hexagonal Fe3Sn, -1% axial strain in the [1-100] direction by HSE12 -> V/N 15 Å³/atom; vs experimental value: unstrained Fe3Sn (P63/mmc): volume 13.98 Å³/atom (diffraction)
VRu3 [Pmm2] by DFT (LDA) -> electronic density of states near the Fermi level (within about 0.2 eV) 1.008 states/eV per atom, mean carrier speed at the Fermi energy 3.250 10⁵ m/s
Ca2PtSe [R-3m] by DFT-PBEsol -> V/N 24 Å³/atom
Sn2PbSi [P-6m2] by DFT (LDA) -> electronic density of states near the Fermi level (within about 0.2 eV) 0.164 states/eV per atom, G_VRH 25.39 GPa, polycrystalline Young's modulus (Hill) 65.07 GPa, elastic tensor component C11 83.30 GPa, elastic tensor component C12 37.50 GPa, elastic tensor component C13 25.08 GPa
AuAlS2 [P42/m] by rev-vdW-DF2 -> longitudinal sound speed in the polycrystalline material 2.460 km/s, transverse sound velocity vt of the polycrystalline aggregate 1.399 km/s, Debye temperature derived from elastic moduli 158.0 K
Rb2AuI [P4/mmm] by PET-OMat-S (machine-learned potential) (remark: without LO-TO splitting) -> maximum zone-center phonon frequency (no LO-TO splitting) 86 cm-1
Lu2BiSbO6 [R3], +0.5% isotropic strain within the (0001) plane by DFT-PBEsol (remark: without LO-TO splitting) -> maximum zone-center phonon frequency (no LO-TO splitting) 642 cm-1
ZrTiAg [I4mm] by EAM (force field) -> G_VRH 28.20 GPa, polycrystalline Young's modulus (Hill) 77.49 GPa, elastic tensor component C11 153.2 GPa, elastic tensor component C12 67.75 GPa, elastic tensor component C13 96.19 GPa, elastic tensor component C33 104.7 GPa
Ca2ScS3 [P-3m1], at the lattice parameters of Ca2YS3 by DFT-PBEsol -> computed band gap 0.0 eV
HfRuCoAl [F-43m] by HSEsol (remark: without LO-TO splitting) -> maximum zone-center phonon frequency (no LO-TO splitting) 306 cm-1
Sr2Au2CoO2S2 [I4/mmm] by DFT-HSE06 -> electronic density of states near the Fermi level (within about 0.2 eV) 0.023 states/eV per atom, spin polarization P close to the Fermi level 31.00 %, largest single-site spin moment (m_max) 2.623 Bohr magnetons
HfMoPtS6 [P3m1] by DFT (LDA) -> V/N 18 Å³/atom
calcium tungstate [P2/c] by M06-SX (remark: doubtful: it includes the strain energy of another functional's geometry) -> total-energy difference E − E_I41/a 56.19 meV atom⁻¹
silver gallium telluride [R3m] by DFT-PBEsol -> computed band gap 0.0 eV; vs experimental value: AgGaTe2 (chalcopyrite, I-42d): band gap 1.32 eV (298 K, direct)
Sc3Li2Zn [P4/mmm] by DFT-PBEsol -> density 3.020 g/cc, average nearest-neighbor distance 2.923 Å, unit cell dimension a 3.372 Å, c 10.36 Å, ⟨dNN⟩ (Li site, 8-fold coordination) 2.986 Å
Li2AlRhO4 [P2/m] by DFT-r2SCAN -> total (electronic + ionic) dielectric constant 15